Simulation summary

trigonal GeSi2C3 in No. 156 by GW (G₀W₀@PBE) => computed smallest direct gap 3.887 eV
trigonal calcium magnesium antimonide CaMg2Sb2 in No. 164, [11-20] axis strained uniaxially by -1% by PBE => computed smallest direct gap 1.449 eV
10H-SiC in No. 156, +2% axial strain along [0001] at fixed cross-section by GLLB-SC => computed smallest direct gap 4.376 eV [lab value: unstrained SiC (cubic, F-43m): smallest direct gap = 6.0 eV (300 K)]
trigonal S in No. 152, under biaxial strain of +2.25% in the (0001) plane by LDA => computed smallest direct gap 2.147 eV
orthorhombic lead bromide PbBr2 in No. 64, under biaxial strain of +1% in the (001) plane by rSCAN => computed smallest direct gap 2.905 eV [lab value: unstrained PbBr2 (Pnma): band gap = 4.1 eV (8 K, two-photon excitation spectroscopy)]
cubic KO4Cl in No. 216 by PBE => computed smallest direct gap 5.143 eV [lab value: KO4Cl (Pnma): band gap = 6.0 eV (approximate value)]
YScAl2N4 in P2/m, -1.5% biaxial strain in the (001) plane by GW (G₀W₀@PBE) => computed smallest direct gap 1.409 eV
hexagonal Al2TeSe in No. 186 by GW (G₀W₀@PBE) => computed smallest direct gap 2.272 eV